compound & symmetry & system & method & result & expt. \\
\hline
MgPt2Cu & P4/mmm & - & r2SCAN & bulk modulus 173 GPa & - \\
V6CN & P-1 & - & r2SCAN & magnetic moment 0.00 μB/atom & - \\
Na4InO & F-43m, no. 216 & - & r2SCAN & magnetic moment 0.08 μB/atom & - \\
BaPd & P63/mmc, no. 194 & - & r2SCAN & formation energy -0.52 eV/atom & - \\
Tl3CrSe3 & P21/m & - & HSE06 & theoretical band gap 0.34 eV & - \\
Zn2NiO4 & Cmmm & - & r2SCAN & largest atomic moment 0.51 μB; magnetisation 0.13 T; size of the spin polarisation at Fermi level 24 %; lead of parallel spins over the best other order 28 meV per magnetic atom & - \\
Bi3GeVMoO12 & Fdd2, no. 43 & - & r2SCAN & volume 14.9 Å³/atom & - \\
Ca2Ta6C7 & P-3m1, no. 164 & - & r2SCAN & density 10.67 g/cm³; energy above competing phases 64 meV/atom; cohesive energy 7.54 eV/atom; states at Fermi level 0.25 per eV per atom & - \\
Nb15VAl7SiC8 & P3m1, no. 156 & - & r2SCAN & shear modulus 120 GPa; Young's modulus 296 GPa & - \\
AgMn12Se12At & P1 & - & HSE06 & largest atomic moment 4.40 μB; magnetisation 0.00 T; lead of parallel spins over the best other order -76 meV per magnetic atom & - \\
beryllium silicon nitride & Pna21, no. 33 & - & HSE06 & electronic permittivity 4.25; lowest optical vibration at Γ 157 cm⁻¹; highest vibration at Γ, with the longitudinal shift 1111 cm⁻¹ & - \\
LiAl16Te8S16 & Cm, no. 8 & (20-1) face & r2SCAN & surface energy 0.46 J/m2 & - \\
In7Cl9 & Pa-3 & - & r2SCAN+rVV10 & bulk modulus 20 GPa & - \\
strontium thioindate & Pnma, no. 62 & - & r2SCAN+rVV10 & volume 22.3 Å³/atom & SrIn2S4 (Fddd): volume 25.66 Å³/atom (diffraction) \\
Sc2TiCO2 & P63/mmc, no. 194 & - & r2SCAN & shear modulus 137 GPa; Young's modulus 333 GPa & - \\
CuMg8Ni15O24 & Cm, no. 8 & - & r2SCAN+U & bulk modulus 195 GPa & - \\